How well do first-principles methods describe beta-Li2TiO3?

Formation energy: calculated: hybrid DFT (HSE06) -2.755 eV/atom; r2SCAN+U -2.877 eV/atom; DFT (r2SCAN) -2.871 eV/atom; SevenNet-l3i5 (machine-learned potential) -2.641 eV/atom; DFT (PBE) -2.667 eV/atom; r2SCANh -2.898 eV/atom; r2SCAN+rVV10 -2.928 eV/atom | measured: -1670 kJ/mol, or -2.884 eV/atom (formation enthalpy, 298 K, Kubaschewski's thermochemical tables)
Lattice thermal conductivity at 300 K: calculated: DFT (r2SCAN) 3 W/(m K); Boltzmann equation in r2SCAN 3 W/(m K); Boltzmann equation in the hybrid HSE06, by the Boltzmann equation in HSE06 2.72 W/(m K) | measured: 3 W/(m K) (thermal conductivity, polycrystal, 300 K, laser flash diffusivity and heat capacity)
Volume: calculated: PET-MAD-S 1.6 (machine-learned potential) 8.784 Å³/atom; DFT (r2SCAN) 8.79 Å³/atom; DFT (PBE) 9.031 Å³/atom; r2SCAN+rVV10 8.69 Å³/atom; rigid-ion Morse (force field) 9.113 Å³/atom; r2SCANh 8.73 Å³/atom; SevenNet-l3i5 (machine-learned potential) 9.116 Å³/atom; r2SCAN+U 8.83 Å³/atom; hybrid DFT (HSE06) 8.76 Å³/atom | measured: 8.86 Å³/atom (diffraction)